tetragonal Y₂PBi (P4/nmm)
functional: DFT-r2SCAN
cell volume per atom: 31 Å3/atom

trigonal Ga₄AlBP₆ (P3m1)
functional: GFN1-xTB (tight binding)
G_Hill: 38.71 GPa
polycrystalline Young's modulus (Hill): 99.62 GPa
elastic constant C11: 128.4 GPa
elastic constant C12: 58.00 GPa
elastic constant C13: 42.13 GPa
elastic constant C33: 160.3 GPa

tetragonal ScRhPtIn (I4̄m2)
functional: PET-OMat-S (machine-learned potential)
formation energy per atom: -0.9 eV per atom

trigonal Hf₂Zr₃N₄ (P3̄m1)
functional: DFT-r2SCAN
formation energy per atom: -1.7 eV per atom

rhombohedral Cd₅MgSSe₅ (R3)
functional: r2SCAN0
calculated minimum direct band gap: 2.991 eV

rhombohedral Ca₄MgSe₅ (R3̄m)
functional: mBEEF
hole eff. mass (directional harmonic avg.): 0.557 m_e

rhombohedral Sn₃NO₄F₃ (R3), external pressure of 5 GPa
functional: DFT-HSE06
lattice parameter a: 10.71 angstrom
unit-cell edge length c: 4.984 angstrom
ρ: 4.938 g/cm^3
mean NN distance: 1.766 angstrom
minimum first-shell distance around O: 1.239 angstrom
longest center-to-vertex distance in the O coordination polyhedron: 2.098 angstrom

tetragonal KNaCd₂As₂ (P4mm)
functional: DFT-r2SCAN
lattice parameter a: 4.485 angstrom
unit-cell edge length c: 7.720 angstrom
ρ: 4.671 g/cm^3
mean NN distance: 2.955 angstrom
As–neighbour distance averaged over the 4 closest atoms: 2.798 angstrom

orthorhombic AgCu₃Al₂ (Cmmm)
functional: SevenNet-0 (machine-learned potential)
G_Hill: 28.42 GPa
polycrystalline Young's modulus (Hill): 79.33 GPa
Hill-averaged Poisson ratio: 0.396
polycrystalline longitudinal sound velocity: 4.820 km s⁻¹
v_t (polycrystal): 2.003 km s⁻¹
Debye temperature from elastic wave velocities: 281.5 K

ramsdellite TiO₂ (Pnma), external pressure of 5 GPa
functional: HISS
cell volume per atom: 11 Å3/atom
observed: TiO2 (Pnma) at ambient pressure: volume 11.43 Å³/atom (diffraction)

orthorhombic Y₂Sc₂AlN₅ (Immm)
functional: DFT-r2SCAN
remark: doubtful
electron effective mass: 0.31 m_e

tetragonal FePdPt₂ (P4/mmm), +0.75% uniaxial strain parallel to [110]
functional: N12
frequency of the lowest Γ-point optical mode (negative values denote imaginary frequencies): 94.69 cm^-1

tetragonal La₃LuLi₄O₄ (I4mm)
functional: DFT-r2SCAN
formation energy per atom: -2.0 eV per atom

hexagonal Zr₆Al₂P (P6̄2m)
functional: AM05
calculated band gap: 0.0 eV

rhombohedral NaNbO₃ (R3m)
functional: HISS
calculated band gap: 4.5 eV
observed: NaNbO3 (Pbcm): band gap 3.48 eV

rhombohedral NaRuF₆ (R3̄), biaxially strained by -1% in the (0001) plane
functional: DFT-HSE06
remark: doubtful: it relaxed to a cell whose proportions differ from the given one's by over 8%
net spin moment: 0.4 Bohr magnetons per atom

monoclinic In₈SnPb (C2/m), biaxially strained by -1.6% in the (010) plane
functional: r2SCAN+SOC
density of states within about 0.2 eV of the Fermi energy: 0.420 states/eV per atom

orthorhombic In₃As₂Sb (Pmn2₁)
functional: PET-MAD-S 1.6 (machine-learned potential)
K_0: 50 GPa

cubic NiPdGaAl (F4̄3m)
functional: HSE12s
density of states within about 0.2 eV of the Fermi energy: 0.272 states/eV per atom
average band velocity magnitude at E_F: 11.66 10⁵ m/s

cubic Fr₂TlInCl₆ (Fm3̄m)
functional: DFT-PBEsol
remark: without LO-TO splitting
highest Γ-point phonon frequency: 273 cm^-1

MgAg2GeS4 (P-42m)
functional: DFT-HSE06
calculated minimum direct band gap: 1.841 eV

tetragonal IrPtCu (P4/nmm)
functional: DFT-HSE06
calculated band gap: 0.0 eV

cubic CoZn (Pm3̄m)
functional: WC
remark: doubtful
largest single-site spin moment (m_max): 0.667 μ_B

monoclinic Li₄HCl₂Br (P2/m)
functional: PET-OMAD-S+D3(BJ) (machine-learned potential)
K_0: 35 GPa

LaPdP (P63/mmc)
functional: DFT-HSE06
frequency of the lowest Γ-point optical mode (negative values denote imaginary frequencies): 75.88 cm^-1

LiCu2Sb2 (I4/mmm)
functional: PET-OMat-S (machine-learned potential)
formation energy per atom: -0.1 eV per atom

HgZn3S2Se2 (Pmm2)
functional: BEEF-vdW
G_Hill: 23.10 GPa
polycrystalline Young's modulus (Hill): 60.80 GPa
Hill-averaged Poisson ratio: 0.316
polycrystalline longitudinal sound velocity: 3.999 km s⁻¹
v_t (polycrystal): 2.075 km s⁻¹

monoclinic Hg₂SiGeTe₂ (Pm)
functional: optB86b-vdW
density of states within about 0.4 eV of the Fermi energy: 0.307 states/eV per atom

tetragonal Sc₄Bi₃SbSe₄ (I4mm)
functional: N12
formation energy per atom: -1.0 eV per atom

FePt2Zn (P4/mmm)
functional: DFT-r2SCAN
density of states within about 0.2 eV of the Fermi energy: 0.398 states/eV per atom
average band velocity magnitude at E_F: 6.573 10⁵ m/s
spin polarization ratio near the Fermi energy: -42.37 %
largest single-site spin moment (m_max): 3.361 μ_B

tetragonal LaMg₆In₂ (P4/mmm)
functional: PET-OMat-S (machine-learned potential)
formation energy per atom: -0.2 eV per atom

monoclinic Al₃P₂Sb (Cm)
functional: DFT-PBEsol
remark: without LO-TO splitting
highest Γ-point phonon frequency: 427 cm^-1